Computed values

NiCuSb2 (P-3m1, #164), -2% biaxial strain in the (11-20) plane by rev-vdW-DF2 -> DOS near EF (about ±0.2 eV) 0.405 states/eV per atom, average electron speed at the Fermi level 6.959 10⁵ m/s, strain energy Es 7.404 meV per atom, mean in-plane stress (negative in compression) -3.154 GPa
Mg2HgZnS4 (R3m, #160) by DFT (r2SCAN) -> εs 10
Hf2CrIn (P4/mmm) by DFT (PBEsol) -> Debye temperature from elastic constants 267.7 K
HgZn7Se8 (P3m1, #156) by DFT (PBEsol) (remark: doubtful) -> c-axis lattice thermal conductivity at room temperature 0.964 W m⁻¹ K⁻¹
pyrite-type GeN2 (Pa-3), +0.5% biaxial strain in the (001) plane by DFT (r2SCAN) -> εs 15
WSi (P213, #198) by DFT (PBEsol) -> calculated bandgap 0.0 eV
BaSrW2O8 (I-4, #82) by sX-LDA -> enthalpy of mixing ΔH_mix from the I41/a end members BaWO4 and SrWO4 9.811 meV per atom
Sr3Au2Mg2P4 (P-3m1, #164) by hybrid DFT (HSE06) -> incompressibility 65 GPa
Nb2Co (I4/mcm, #140) by optB88-vdW -> lowest optical phonon frequency at Γ (imaginary shown as negative) 132.1 cm⁻¹
CaPbSO6 (P312) by HISS+SOC -> elastic stiffness coefficient c33 130.6 GPa, elastic stiffness coefficient c44 40.84 GPa, Poisson's ratio from the Hill-averaged bulk and shear moduli 0.303, longitudinal wave speed cL in a polycrystal 5.807 km s⁻¹, vt (polycrystal) 3.089 km s⁻¹, Debye temperature from elastic constants 447.8 K
ZrNbSiC (P63mc, #186) by DFT (r2SCAN) -> average volume per atom 15 Å³ per atom
Ag2GaBSe4 (I-4, #82) by PET-OMAD-S+D3(BJ) (machine-learned potential) -> ΔEf -0.2 eV/atom
K2SrMgBi2 (P-4m2, #115) by AM05 -> average volume per atom 39 Å³ per atom
MgZn3S2Se2 (C2, #5) by DFT (r2SCAN) -> ω_max(Γ) of the simulation cell 355.4 cm⁻¹, enthalpy of mixing ΔH_mix from the I-42d end members Mg2SSe and Zn2SSe 9.401 meV per atom
CuInSe2 (Pm), at 0.5 GPa by rVV10 -> lowest optical phonon frequency at Γ (imaginary shown as negative) 18.12 cm⁻¹
Ti4PAsBiSb (P2/m, #10), +1.5% biaxial strain in the (001) plane by DFT (r2SCAN) -> maximum distance from P to its first-shell neighbors 2.447 Å, (001) out-of-plane strain -1.386 %
Zr3SiS (Cmcm) by DFT (PBEsol) -> incompressibility 140 GPa
Pb5SnS2Te4 (Pm) by DFT (r2SCAN) -> average volume per atom 32 Å³ per atom
CuAu-ordered GaAlN2 by DD-r2SCANH -> calculated minimum direct band gap 4.781 eV
rock salt cadmium monosulfide (Fm-3m, #225), +1% biaxial strain in the (110) plane by rVV10 -> average volume per atom 21 Å³ per atom [experiment: unstrained CdS (F-43m): volume 24.81 Å³/atom (diffraction)]
LuAl2Si2 (P-3m1), +1.6% biaxial strain in the (0001) plane by mBEEF -> DOS near EF (about ±0.2 eV) 0.265 states/eV per atom, strain energy Es 7.367 meV per atom, mean in-plane stress (negative in compression) 4.445 GPa
SrCaAuSb (F-43m, #216), +1.5% uniaxial strain along [100], other dimensions held by PET-OMAD-S (machine-learned potential) -> strain energy Es 1.398 meV per atom, longitudinal stress in uniaxial tension (+) or compression (−) 1.063 GPa
Ba5SrS2Se4 (C2/m, #12) by SevenNet-l3i5 (machine-learned potential) (remark: without LO-TO splitting) -> maximum zone-center phonon frequency (no LO-TO splitting) 175 cm⁻¹
LaMoN3 (Cmcm, #63) by DFT (PBEsol) (remark: without LO-TO splitting) -> maximum zone-center phonon frequency (no LO-TO splitting) 917 cm⁻¹